formula & space group & theory & remark & result & experimental value \\
\hline
sillenite-type Bi$_{12}$SiO$_{20}$ & - & LAK & - & ΔH$_f$ -1.48 eV per atom & - \\
hcp Cd & - & rVV10 & - & V/N 23.2 A^3/atom & volume = 21.59 Å³/atom (diffraction) \\
alpha-KHF2 & I4/mcm & PBE0 & - & ΔH$_f$ -2.36 eV per atom & formation enthalpy = -920.1 kJ/mol (tetragonal, 298 K) \\
chalcocyanite (CuSO$_4$) & - & vdW-DF2 & - & V/N 12.4 A^3/atom & volume = 11.36 Å³/atom (diffraction) \\
hexagonal ZrCl$_3$ & P6$_3$/mcm & LDA & - & lattice parameter along the a axis 6.171 Å; unit-cell edge length c 5.946 Å & a = 6.383, c = 6.139 Å \\
orthorhombic Bi$_3$CsSe$_5$ & Pnma & HSE06+D3 & - & V/N 30.8 A^3/atom & volume = 32.86 Å³/atom (293 K, diffraction) \\
delafossite AgInO2 & R-3m & optB86b-vdW & - & V/N 14.9 A^3/atom & volume = 14.63 Å³/atom (diffraction) \\
Rb2CO3 & P21/c & BLYP & it relaxed far from the starting structure & ΔH$_f$ -1.77 eV per atom & formation enthalpy = -1136 kJ/mol (298 K) \\